DFT results

Within PBEsol+SOC, copper (Cu) is found to have a DOS within ~0.2 eV of E$_{F}$ of 0.296 states/eV per atom and a ⟨v$_{F}$⟩ of 10.96 10⁵ m/s.
Mg2SSe [P63mc] was studied in DFT (PBEsol), where its volume per atom equals 24.3 Å³/atom.
Within HSE06@PBE, As1 Ga6 N5 [P31m, trigonal] is found to have a theoretical direct band gap of 2.049 eV.
Within PBE+D3(BJ), ordered Sn$_{0.5}$Ge$_{0.5}$Te$_{2}$ [Cmmm, orthorhombic] (remark: doubtful: it includes the strain energy of another functional's geometry) is found to have a ΔH$_{f}$ of 0.19 eV/atom.
As measured, Cu2O (Pn-3m) at ambient pressure has a volume of 12.97 Å³/atom (diffraction). Cu2O [Pn-3m] (at 6 GPa) was studied in SevenNet-l3i5 (machine-learned potential), where its volume per atom equals 12.4 Å³/atom.
Within MACE-MPA-0+D3(BJ) (machine-learned potential), ordered In$_{0.5}$Al$_{0.5}$N [Cm, monoclinic] (-3% [100] uniaxial strain) is found to have a strain energy per atom of 7.633 meV per atom and a longitudinal stress in uniaxial tension (+) or compression (−) of -6.304 GPa.
Within DFT-LDA, ordered MoAs$_{0.75}$P$_{0.25}$ [C2, monoclinic] (-0.5% (100) biaxial strain) is found to have a cell parameter a of 4.649 angstrom, a unit-cell parameter b of 11.29 angstrom, a length of lattice vector c of 4.611 angstrom, a mass per unit volume of 8.776 g/cm3, an avg. NN distance r$_{NN}$ of 2.466 angstrom and a shortest Mo–neighbor distance in the first coordination shell of 2.446 angstrom.
Within PET-OMat-S+D3(BJ) (machine-learned potential), the titanium vanadium oxide TiVO$_{3}$ [R3c, rhombohedral] (+1% (10$\bar{1}$0) biaxial strain) is found to have a strain energy per atom of 1.555 meV per atom and an average in-plane normal stress (+ tensile, − compressive) of 2.430 GPa.
B2 PdCu [Pm-3m] was studied in r2SCAN meta-GGA, where its compression modulus equals 174 GPa.
A two-dimensional (2D) nanosheet of zirconium ditelluride (ZrTe$_{2}$) (both in-plane lattice constants changed by +0.75%) was studied in rSCAN, where its workfunction equals 5.00 eV.
Within DFT (PBEsol), ordered K$_{0.5}$Li$_{0.5}$MnO$_{2}$ [Pmm2, orthorhombic] is found to have a max. atomic spin moment m$_{s}$ of 3.598 μB.
Experimentally, Sm3Ni6Ga2 (Im-3m) has a volume of 16.45 Å³/atom (diffraction). Within DFT (PBE), Sm3Ni6Ga2 [Im-3m] is found to have a volume per atom of 16.5 Å³/atom.
ordered Cd$_{0.5}$Hg$_{0.5}$S$_{0.5}$Te$_{0.5}$ [Pmm2, orthorhombic] was studied in DFT-LDA, where its theoretical electronic band gap equals 0.00 eV.
Measurements on HfSiO4 (I41/amd) find a volume of 10.73 Å³/atom (diffraction). Within SevenNet-l3i5 (machine-learned potential), hafnium orthosilicate (HfSiO$_{4}$) [P$\bar{4}$m2, tetragonal] is found to have a volume per atom of 10.3 Å³/atom.
Within LAK, Ba1 Eu1 Hf1 O6 Ti1 [F$\bar{4}$3m, cubic] is found to have a max. atomic spin moment m$_{s}$ of 6.447 μB.
ordered Sr$_{0.5}$Ba$_{0.5}$F$_{2}$ [P4/mmm, tetragonal] was studied in WC, where its theoretical direct band gap equals 6.818 eV.
Within DFT (PBE), the yttrium aluminum nitride YAl$_{3}$N$_{4}$ [Cm, monoclinic] (remark: doubtful: it includes the strain energy of another functional's geometry) is found to have a ΔH$_{f}$ of -1.28 eV/atom.
Within DFT (PBEsol), cadmium tetraphosphide (CdP$_{4}$) [P2$_{1}$/c, monoclinic] (+1.5% [001] uniaxial strain) is found to have a strain energy per atom of 1.315 meV per atom and a longitudinal stress in uniaxial tension (+) or compression (−) of 1.445 GPa.
Within DFT (PBE), CoNiC2O6 [R-3] is found to have a cell parameter a of 4.661 angstrom, a length of lattice vector c of 14.95 angstrom, a mass per unit volume of 4.207 g/cm3, an avg. NN distance r$_{NN}$ of 1.460 angstrom, a shortest Ni–neighbor distance in the first coordination shell of 2.093 angstrom and a maximum first-shell Ni–neighbour separation r$_{max}$ of 2.093 angstrom.
Within r2SCAN meta-GGA, molybdenum antimonide (Mo$_{3}$Sb$_{7}$) [Im$\bar{3}$m, cubic] (at 3 gigapascals) (remark: doubtful) is found to have a DOS within ~0.4 eV of E$_{F}$ of 0.687 states/eV per atom.
the magnesium zinc oxide Mg$_{2}$ZnO$_{3}$ [I4/mmm, tetragonal] (+0.8% [100] uniaxial strain) was studied in DFT-LDA, where its theoretical electronic band gap equals 2.38 eV.
ordered InP$_{0.5}$As$_{0.5}$ [Pmn2$_{1}$, orthorhombic] was studied in r2SCAN meta-GGA, where its theoretical electronic band gap equals 0.50 eV.
Within rev-vdW-DF2, the molybdenum rhenium selenide MoReSe$_{4}$ [P$\bar{6}$m2, hexagonal] is found to have a DOS within ~0.2 eV of E$_{F}$ of 0.634 states/eV per atom.
Within DFT-LDA, C3 Ge1 Si2 [P3m1, trigonal] is found to have a DOS within ~0.2 eV of E$_{F}$ of 0.218 states/eV per atom.